DFT results

HSE06 gives TiNbNi$_2$Zn$_2$ [#164] (under an applied pressure of 20 GPa) a volume of 12.2 Å³ per atom.

SCAN+rVV10 predicts that MgSe [#160] (+2% uniaxial deformation along [1$\bar{1}$00]) has a volume of 26.1 Å³ per atom.

r²SCAN predicts that CdO [P63/m] has a volume of 19.9 Å³ per atom. In the lab, CdO (Fm-3m) shows a volume of 12.94 Å³/atom (diffraction).

optB88-vdW predicts that zincite (ZnO) (-0.5% uniaxial deformation along [1$\bar{1}$00]) has a volume of 12.1 Å³ per atom. Experiment gives unstrained ZnO (P63mc) a volume of 11.80 Å³/atom (diffraction).